Task: estimate the B3LYP result for MoWO6 (space group P-1).
Answer: calculated band gap 3.23 eV

Q: What does RPBE give for rutile-type zirconium oxide (remark: doubtful: it includes the strain energy of another functional's geometry)?
A: The formation energy from the elements is -3.23 eV/atom.
Experiment gives ZrO2 (monoclinic, P21/c) a formation enthalpy of -1080 kJ/mol (298 K).

Task: estimate the LDA result for neutral interstitial P in orthorhombic Al1 As1 P1 Sc1 (space group Pmn21) (supercell of 32 atoms).
Answer: calculated electronic gap between occupied and empty levels 0.000 eV

Task: estimate the HSE06 result for MgCo2O4 (space group Fd-3m).
Answer: calculated band gap 4.08 eV

Q: What does PBE+D3 give for a substitutional C impurity at the N site (site 3 of 4) in rhombohedral Ge1 N4 Si2 (space group R3m) (on 1 of 16 sublattice sites) (remark: doubtful)?
A: The total magnetic moment per cell is 0.373 μB and the largest local magnetic moment (spin contribution) is 0.118 μB.

Task: estimate the PBEsol result for wurtzite aluminium phosphide(11-20) surface (space group P63mc) (7.7 Å slab).
Answer: surface energy γ 0.90 J m-2

Task: estimate the PET-OMAD-S (machine-learned potential) result for the neutral Al vacancy (next to 3 As and 1 Sb) in rhombohedral Al2 As1 Sb1 (space group R3m) (in-plane biaxial strain of +1.5%, (0001) orientation (pseudocubic {111}), 52-atom simulation cell, elemental phases as reference).
Answer: E_form 2.86 eV

Q: What does r²SCAN+D3(BJ) give for an isolated sheet of hexagonal As1 Br1 W1 (space group P63mc) (1-layer)?
A: The average nearest-neighbour interatomic distance is 2.580 Å, the vertical height h between the lowest and highest atoms is 3.536 Å and the a is 3.275 Å.

Q: What does PET-MAD-S 1.6 (machine-learned potential) give for monoclinic Al2 Cd1 Sb4 Sn1(010) surface (space group Cm) (11.2 Å slab)?
A: The surface energy γ is 0.54 J m-2.

Q: What does PBE give for monoclinic Ge1 Si3 Ti2(100) surface (space group C2) (6.4 Å slab)?
A: The surface energy γ is 1.72 J m-2.

Task: estimate the r²SCAN+D3(BJ) result for hexagonal antiperovskite BiBa3N.
Answer: V/N 33.5 A^3/atom

Task: estimate the r2SCAN result for the (110) surface plane of zinc(II) selenide (ZnSe) (12.2 Å slab) (remark: doubtful: it includes the strain energy of another functional's geometry).
Answer: surface energy γ 0.42 J m-2
When it is measured, the surface energy is 0.6 J/m² ((110) face, fracture energy, fracture experiments).

Task: estimate the PBE result for the neutral Ba vacancy in rhombohedral barium titanium oxide (supercell of 35 atoms) (remark: doubtful: the moment doesn't fit the electron count, so bands are partly filled on this k-mesh).
Answer: total magnetic moment per cell 1.87 μB and largest local magnetic moment (spin contribution) 0.131 μB

Q: What does r2SCAN give for orthorhombic Ge1 Pt2 Si1(100) surface (space group Pmma) (4.9 Å slab)?
A: The electronic DOS in a window of about ±0.2 eV centered on the Fermi energy is 0.148 states/eV per atom.

Q: What does PBE give for ScAg2 (space group I4/mmm)?
A: The a is 3.568 Å, the unit-cell edge length c is 8.969 Å, the density ρ is 7.582 g/cm³, the average nearest-neighbour interatomic distance is 2.931 Å and the minimum nearest-neighbour distance is 2.931 Å.
In experiments on ScAg2 (I4/mmm), a = 3.519, c = 8.992 Å (MoSi2 type).

Task: estimate the PBEsol result for orthorhombic bismuth oxyselenide (Bi2O2Se) (space group Fmmm).
Answer: V/N 18.2 A^3/atom
Measurements on Bi2O2Se (I4/mmm) find a volume of 18.49 Å³/atom (diffraction).